Calculated properties

When rock-salt rubidium chloride (space group Fm-3m) is calculated with DFT (LDA), the VRH shear modulus G is 9.76 GPa, the isotropic Young's modulus in the Voigt–Reuss–Hill (VRH) scheme is 25.49 GPa, the second-order elastic constant C11 is 53.75 GPa, the second-order elastic constant C12 is 5.97 GPa, the second-order elastic constant C44 is 4.81 GPa and the ν_VRH is 0.306. In the lab, RbCl (Fm-3m) shows a shear modulus of 7.8 GPa, a Young's modulus of 19 GPa (polycrystal, 298 K), a C11 of 36.4 GPa (rocksalt), a C12 of 6 GPa (rocksalt), a C44 of 4.7 GPa (295 K) and a Poisson's ratio of 0.296 (rock salt, 300 K, Hill average of single-crystal elastic constants, resonance).
When F2Sr2Te (space group I4/mmm) is calculated with DFT (r2SCAN), the volume per atom is 22.9 A^3/atom.